[r²SCAN+D3(BJ)] magnesium selenide [P4_2/mnm, #136], +1.6% (100) biaxial strain: static permittivity = 6.7
[PBEsol+D3(BJ)] Al2 As4 B1 Ga1 [R3m, #160]: energy of formation = -0.10 eV per atom
[PBEsol] Na3CrH6 [R-3]: net moment = 0.30 μB per atom
[HSEsol+SOC] V2Al [I4/mmm]: density of states within about 0.2 eV of the Fermi level = 0.481 states/eV per atom, mean Fermi velocity = 4.642 10⁵ m/s
[PET-OMat-S (machine-learned potential)] Si4Ge2SnC [Cm]: volume = 20.6 Å³ per atom
[r2SCAN] Ba2Br5 [Ibam], -2.25% biaxial strain in the (001) plane, other dimensions held: mean distance to the nearest neighbour = 3.201 Å, shortest distance from Br to its first shell of neighbours = 3.149 Å, longest distance from Br to its first shell of neighbours = 3.850 Å
[r²SCAN+D3(BJ)] ordered ZrS0.5Se0.5Te [Pm, #6]: lowest optical phonon at the zone centre (negative if imaginary) = 75.48 cm⁻¹
[r2SCAN] MoZr2TiN4 (molybdenum zirconium titanium nitride) [Cmmm, #65]: volume = 11.0 Å³ per atom
[PET-MAD-S 1.6 (machine-learned potential)] Mg2Sc2Pt3 [R-3m]: volume = 18.6 Å³ per atom
[r2SCAN] Mn-Os compound Mn5Os [Cmmm, #65] (remark: doubtful: it relaxed to a cell whose proportions differ from the given one's by over 8%): bulk modulus = 117 GPa
[PBEsol+DMFT] tetragonal manganese mononitride, +0.8% (001) biaxial strain: largest lasting moment of a d shell in the paramagnet = 3.739 μB, largest instantaneous moment of a d shell = 3.910 μB
[HISS] ScAlN2 [Pmm2]: theoretical band gap = 2.59 eV
[PBEsol] cobalt monoboride [Pnma, #62], -3% (010) biaxial strain: volume = 7.3 Å³ per atom [lab value: unstrained CoB (Pnma): volume 7.86 Å³/atom (diffraction)]
[PBEsol] MgAgCuIn [F-43m] (remark: without LO-TO splitting): top optical phonon = 225 cm⁻¹
[HSE06] ZnGe (zinc germanide) [C2/m, #12] (remark: doubtful: it includes the strain energy of another functional's geometry): energy of formation = 0.18 eV per atom
[r²SCAN+D3(BJ)] Al2B (aluminum boride) [P6_3/mmc, #194]: energy of formation = 0.21 eV per atom
[B3LYP] CdAl2Te4 (cadmium aluminum telluride) [P-42m, #111]: theoretical smallest direct gap = 2.585 eV
[r²SCAN+D3(BJ)] Al1 As1 Se1 Si1 [P3m1, #156], uniaxial [11-20] strain of +2%, laterally clamped: energy relative to the unstrained cell = 3.589 meV/atom, uniaxial stress, positive in tension = 2.366 GPa
[r2SCAN] Ge1 Si5 [I-4m2, #119], -3% strain applied along the [110] axis: lattice constant a = 3.831 Å, lattice constant c = 16.55 Å, density = 2.916 g/cm³, mean distance to the nearest neighbour = 2.354 Å, shortest distance from Ge to its first shell of neighbours = 2.381 Å, longest distance from Ge to its first shell of neighbours = 2.381 Å
[HSE06] BaScCu2Si2 (barium scandium copper silicide) [P-3m1, #164]: volume = 20.2 Å³ per atom
[optB88-vdW] Ag2 Ge1 Se1 Te3 Zn1 [Cm, #8], with the lattice vectors of Ag2CdGeSeTe3: density of states within about 0.2 eV of the Fermi level = 0.245 states/eV per atom
[LDA] ordered Ga0.5Al0.5Se0.5S0.5 [P3m1, #156]: volume = 22.3 Å³ per atom
[PBEsol] Sc-Ti-Cu compound ScTi4Cu [P4/mmm, #123]: resistivity times mean free path, ρλ (in the basal plane) = 12.17 10⁻¹⁶ Ω m², resistivity times mean free path, ρλ (along c) = 21.21 10⁻¹⁶ Ω m², Poisson's ratio (Hill average) = 0.306, longitudinal speed of sound in a polycrystal = 5.697 km/s, transverse speed of sound in a polycrystal = 3.010 km/s, elastic Debye temperature = 390.8 K
[PET-OMat-S (machine-learned potential)] Al2 Cu1 Ni1 Pt2 Ti2 [P-4m2, #115] (remark: without LO-TO splitting): top optical phonon = 316 cm⁻¹
[HSE06] O6 Sn1 Sr1 Te1 [P312, #149] (remark: doubtful): hole mass (harmonic mean over directions) = 4.738 m_e
[PBEsol] Sc2GaAl3N6 [P3m1]: lowest optical phonon at the zone centre (negative if imaginary) = 102.2 cm⁻¹, mean electronic relative permittivity = 7.548, mean lattice thermal conductivity at 300 K = 11.62 W/(m K), lattice thermal conductivity across the c axis at 300 K = 13.46 W/(m K), mean lattice thermal conductivity at 300 K with a single isotope of each element = 11.66 W/(m K), long-wavelength refractive index (mean over directions) = 2.747
[r2SCAN] Ga2Zn [C2/m]: theoretical band gap = 0.00 eV
[r2SCAN] Ba-Mg-Ga compound BaMgGa3 [I-4m2, #119]: resistivity at 300 K = 33.6 μΩ cm
[r2SCAN] Ag2 Cd1 Si1 Te4 [I-42m, #121] (remark: without LO-TO splitting): top optical phonon = 346 cm⁻¹
[rSCAN] ScAg5Si (scandium silver silicide) [P4/mmm, #123], with the lattice vectors of ScPt5Si: density of states within about 0.2 eV of the Fermi level = 0.524 states/eV per atom
[r2SCAN] Mg1 S1 Se2 Zn2 [Immm, #71]: volume = 18.5 Å³ per atom
[r2SCAN] ordered In0.2Al0.8P0.8Sb0.2 [R3m, #160]: theoretical smallest direct gap = 1.157 eV